Calculations on NiGeTeO$_{6}$ in #163 with r2SCAN+U yield a largest atomic moment of 1.76 μB, a magnetisation of 0.00 T and a lead of parallel spins over the best other order of -6 meV per magnetic atom.
Calculations on MoSi2-type FeAl$_{2}$ in #139 with r2SCAN yield a largest atomic moment of 0.91 μB, a magnetisation of 0.00 T, a size of the spin polarisation at Fermi level of 0.00 % and a lead of parallel spins over the best other order of -18 meV per magnetic atom.
With r2SCAN, we obtain for PdCrO$_{2}$ in #166 a largest atomic moment of 2.34 μB, a magnetisation of 0.00 T, a size of the spin polarisation at Fermi level of 0.00 % and a lead of parallel spins over the best other order of -38 meV per magnetic atom. Measurements on it find an ordered moment of 2.2 μB (for Cr, at 2 K, by neutron diffraction, on a single crystal).
With r2SCAN, we obtain for D03 Fe$_{3}$Ga a largest atomic moment of 2.71 μB, a magnetisation of 1.837 T, a size of the spin polarisation at Fermi level of 72 % and a lead of parallel spins over the best other order of 113 meV per magnetic atom. In experiments on it, the ordered moment is 2.18 μB (for Fe, 298 K, site D).